formula; space group; system; theory; remark; calculated Eg (direct) [eV]; experimental value
ordered LaTa0.5Nb0.5O4; C2; -; r2SCAN meta-GGA; -; 4.454; -
Sr2HfGeO6; Fm-3m; same cell size and shape as Sr2HfSnO6; HSE06@PBE; -; 4.987; -
ordered Mg0.5Hg0.5Se; P3m1; -; HSE06@PBE; -; 1.168; -
NaLaTi2O6; Amm2; (010) in-plane biaxial strain of -1.2%; GGA-PBEsol; -; 2.081; -
MgI2; -; 2D slab, uniaxial ΔL/L0 = +0.8% along the in-plane direction orthogonal to a shortest lattice vector; HSE06@PBE; -; 5.071; -
cubic BaTiO3; Pm-3m; -; revPBE; -; 1.939; band gap = 3.41 eV (thermal gap from high-temperature equilibrium conductivity (above 600 C), conductivity minimum vs PO2)
ordered Al0.5Ga0.5P0.75As0.25; Pm; +1.6% axial strain in the [100] direction; GGA-PBEsol; -; 1.322; -
Ag2HfMoF12; Cmmm; -2% axial strain in the [010] direction; GGA-PBE; doubtful: the gap is so narrow that the bands may be crossed or inverted; 0.046; -
1T-SnSSe; -; (0001) in-plane biaxial strain of -2.4%; GW (G0W0 from PBE); -; 2.036; -
B3P2Sb; Cmc21; on the lattice of B3P2As; HSE06 hybrid DFT; -; 1.095; -
anti-Ruddlesden-Popper Sr4Sb2O; -; under +4.5% shear between [100] and [001]; vdW-DF2; -; 1.382; -
CaMgCl4; C2/m; +2% axial strain in the [010] direction; r2SCAN0; -; 7.530; -
In3GaO6; R3; +1.5% biaxial strain in the (0001) plane, other dimensions held; RPBE; -; 1.448; -
BiSb3Se4Te2; Pm; -1.5% biaxial strain in the (001) plane; TPSS; -; 0.361; -
chalcopyrite MgSiP2; I-42d; -; GGA-PBE; -; 1.371; band gap = 2.34 eV (chalcopyrite, UV-vis-NIR transmittance)
ordered ZrSSe0.5Te0.5; -; 2D slab; HSE06 hybrid DFT; -; 0.747; -